DFT results

Ta2Hf2GeSi [P4mm, tetragonal] / r2SCAN+SOC / E_form: -0.26 eV atom⁻¹
AgIr7 [P4/mmm, tetragonal] / DFT-HSE06 / E_form: 0.13 eV atom⁻¹
CdZn4Se4Te [Cm, monoclinic] / DFT-PBEsol / E_form: -0.58 eV atom⁻¹
MoCu [Pmmn, orthorhombic] / DFT-r2SCAN / E_form: 0.26 eV atom⁻¹
MoSnPt2Se8 [P2/m, monoclinic] / r2SCAN+rVV10 / E_form: -0.38 eV atom⁻¹
V4WFe [Cmmm, orthorhombic] / PET-OMat-S (machine-learned potential) / E_form: -0.09 eV atom⁻¹
InSnTe3 [P-31m, trigonal] / DFT (LDA) / E_form: -0.17 eV atom⁻¹
HfTa3P4 [Pm-3m, cubic] / r2SCAN+rVV10+SOC / E_form: -0.68 eV atom⁻¹
TeSe2 [C2, monoclinic] / MS-PBEl (remark: doubtful: it includes the strain energy of another functional's geometry) / E_form: 0.04 eV atom⁻¹
Na2HfSeO6 [R-3, rhombohedral] / DFT-r2SCAN / E_form: -1.98 eV atom⁻¹
zinc silicon phosphide [Pna21, orthorhombic] / PET-MAD-S 1.6 (machine-learned potential) / E_form: -0.40 eV atom⁻¹; vs experiment: ZnSiP2 (I-42d): formation enthalpy = -123.9 kJ/mol
RuSi2 [I4/mcm] / RPA@r2SCAN / E_form: -0.24 eV atom⁻¹; vs experiment: RuSi2 (phase not stated): formation enthalpy = -16 kcal/mol (298 K)
Sr2Ca4TeS5 [C2, monoclinic] / optB86b-vdW (remark: doubtful: it includes the strain energy of another functional's geometry) / E_form: -2.22 eV atom⁻¹
SrZrAg2 [P4/mmm, tetragonal] / DFT (LDA) (remark: doubtful: it includes the strain energy of another functional's geometry) / E_form: -0.04 eV atom⁻¹
Tl3TaS4 [I-43m, cubic] / PET-OMat-S (machine-learned potential) / E_form: -0.69 eV atom⁻¹
B2NP [P-4m2, tetragonal] / DFT (LDA) / E_form: -0.57 eV atom⁻¹
BeZnI3Br [P1, triclinic] / LAK (remark: doubtful: it includes the strain energy of another functional's geometry) / E_form: -0.94 eV atom⁻¹
Cs2PbZn2Se4 [C2/m] / BLYP (remark: doubtful: it includes the strain energy of another functional's geometry) / E_form: -0.85 eV atom⁻¹
AgPbP [R3m, rhombohedral] / DFT-PBEsol / E_form: 0.33 eV atom⁻¹
HfPd [Pmma, orthorhombic] / DFT-r2SCAN / E_form: -0.62 eV atom⁻¹; vs experiment: HfPd (Cmcm): formation enthalpy = -134.8 kJ/mol (high-temperature mixing calorimetry at 1400 K)
PtNiCu2 [P4/mmm] / vdW-DF2 / E_form: -0.07 eV atom⁻¹
TaNbW2C2 [P3m1, trigonal] / LDA+SOC (remark: doubtful: it includes the strain energy of another functional's geometry) / E_form: -0.33 eV atom⁻¹
In2Sb2TeSe5 [Pm] / PET-MAD-S 1.6 (machine-learned potential) (remark: doubtful: it includes the strain energy of another functional's geometry) / E_form: -0.41 eV atom⁻¹
TaNbMo2 [C2/m, monoclinic] / BEEF-vdW / E_form: -0.09 eV atom⁻¹